Simulation summary

Sc₂ZnSb₄ (space group P4̄m2)
functional: LAK
remark: doubtful: the k-mesh, or the interpolation on it, may be too coarse
N(E) within ~0.2 eV of EF: 0.305 states/eV per atom

Co₃Ni (space group Pmmn)
functional: TASK
N(E) within ~0.2 eV of EF: 0.573 states/eV per atom
spin polarization near the Fermi level: -63.64 %
maximum local spin moment: 1.856 Bohr magnetons

La₃Au₂ (space group I4/mmm)
functional: DFT (r2SCAN)
N(E) within ~0.2 eV of EF: 0.897 states/eV per atom

La₂Au₄AgSn₃ (space group P4̄m2)
functional: DFT (PBEsol)
N(E) within ~0.2 eV of EF: 0.524 states/eV per atom

Hf2NbS5Te (space group Cm)
functional: DFT (LDA)
N(E) within ~0.2 eV of EF: 0.404 states/eV per atom

FeTe (space group Fm3̄m)
functional: DFT (PBEsol)
remark: not the ground state
N(E) within ~0.2 eV of EF: 2.152 states/eV per atom
mean magnitude of the group velocity on the Fermi surface: 2.253 10⁵ m/s
spin polarization near the Fermi level: -77.68 %
maximum local spin moment: 2.658 Bohr magnetons
experiment: FeTe (P4/nmm): ordered moment = 2.3 μB (for Fe, approximate)

RuSi₂ (space group P4/mmm)
functional: OFR2
N(E) within ~0.2 eV of EF: 0.276 states/eV per atom
mean magnitude of the group velocity on the Fermi surface: 4.140 10⁵ m/s

Nb₈Ti (space group I4/mmm), -3.6% biaxial strain parallel to (100), zero out-of-plane strain
functional: hybrid DFT (HSE06)
N(E) within ~0.2 eV of EF: 1.103 states/eV per atom
total energy per atom referenced to zero strain: 60.33 meV atom⁻¹
⟨σ∥⟩ (tension positive): -16.41 GPa

NbSnS₂Se₂ (space group R3m), external pressure of 3 GPa
functional: MS-B86bl
N(E) within ~0.2 eV of EF: 0.631 states/eV per atom

AmO₂ (space group I4₁/amd)
functional: r²SCAN-L
remark: doubtful
N(E) within ~0.2 eV of EF: 0.694 states/eV per atom
spin polarization near the Fermi level: 100 %

InMoIr₂ (space group P4/mmm), at the lattice parameters of MgMoIr₂
functional: TM
N(E) within ~0.2 eV of EF: 0.444 states/eV per atom
mean magnitude of the group velocity on the Fermi surface: 6.452 10⁵ m/s

MoPd (space group Pmma)
functional: MS2
N(E) within ~0.2 eV of EF: 0.755 states/eV per atom
mean magnitude of the group velocity on the Fermi surface: 3.827 10⁵ m/s

RuAl2 (space group Fm-3m)
functional: DFT (r2SCAN)
N(E) within ~0.2 eV of EF: 0.394 states/eV per atom
mean magnitude of the group velocity on the Fermi surface: 7.984 10⁵ m/s
Hill-averaged shear modulus GH: 44.82 GPa
Young's modulus (Voigt–Reuss–Hill average): 121.2 GPa
elastic stiffness c11: 196.7 GPa
elastic stiffness c12: 106.6 GPa

CoPd (space group R3̄m), external pressure of 9 GPa
functional: DFT (r2SCAN)
N(E) within ~0.2 eV of EF: 0.987 states/eV per atom
mean magnitude of the group velocity on the Fermi surface: 3.940 10⁵ m/s
spin polarization near the Fermi level: -74.79 %
maximum local spin moment: 2.060 Bohr magnetons
experiment: Co0.5Pd0.5 (alloy, Fm-3m) at ambient pressure: ordered moment = 1.97 μB (for Co, magnetic diffuse neutron scattering)

1T-PtSe₂, applied [11̄00]–[112̄0] shear of +3.6%
functional: r²SCAN+D3(BJ)
N(E) within ~0.2 eV of EF: 0.160 states/eV per atom
mean magnitude of the group velocity on the Fermi surface: 3.506 10⁵ m/s
total energy per atom referenced to zero strain: 5.352 meV atom⁻¹
shear stress: 2.263 GPa

Y₂NiAl₄Ge₂ (space group I4/mmm)
functional: optPBE-vdW
N(E) within ~0.2 eV of EF: 0.362 states/eV per atom

V6Ga2C (space group I4/mmm)
functional: DFT (PBEsol)
N(E) within ~0.2 eV of EF: 0.842 states/eV per atom

GdCoPbSi2 (space group Aem2), at 10 GPa
functional: PBEsol+U+SOC
N(E) within ~0.2 eV of EF: 0.368 states/eV per atom
maximum local spin moment: 6.860 Bohr magnetons
largest orbital moment magnitude on any atom: 0.004 Bohr magnetons

Cu₂Si₂PBi₃ (space group C2)
functional: hybrid DFT (HSE06)
N(E) within ~0.2 eV of EF: 0.054 states/eV per atom

anti-CdI2-type Ta₂C
functional: DFT (r2SCAN)
N(E) within ~0.2 eV of EF: 0.224 states/eV per atom
mean magnitude of the group velocity on the Fermi surface: 5.052 10⁵ m/s
Hill-averaged shear modulus GH: 150.5 GPa
Young's modulus (Voigt–Reuss–Hill average): 381.4 GPa
elastic stiffness c11: 495.6 GPa
elastic stiffness c12: 172.6 GPa

rock-salt NbC (space group Fm-3m)
functional: hybrid DFT (HSE06)
N(E) within ~0.2 eV of EF: 0.291 states/eV per atom
mean magnitude of the group velocity on the Fermi surface: 10.24 10⁵ m/s

Au (space group Fm-3m), +1.5% biaxial strain in the (111) plane, other dimensions held
functional: DFT (LDA)
N(E) within ~0.2 eV of EF: 0.285 states/eV per atom
mean magnitude of the group velocity on the Fermi surface: 13.36 10⁵ m/s
⟨σ∥⟩ (tension positive): 5.543 GPa

PdS2 (space group Pnnm), +1.2% biaxial strain in the (100) plane
functional: DFT (PBEsol)
N(E) within ~0.2 eV of EF: 0.564 states/eV per atom
total energy per atom referenced to zero strain: 2.089 meV atom⁻¹
⟨σ∥⟩ (tension positive): 1.561 GPa

MgPdPtGe2 (space group I-4m2)
functional: r²SCAN+SOC
N(E) within ~0.2 eV of EF: 0.395 states/eV per atom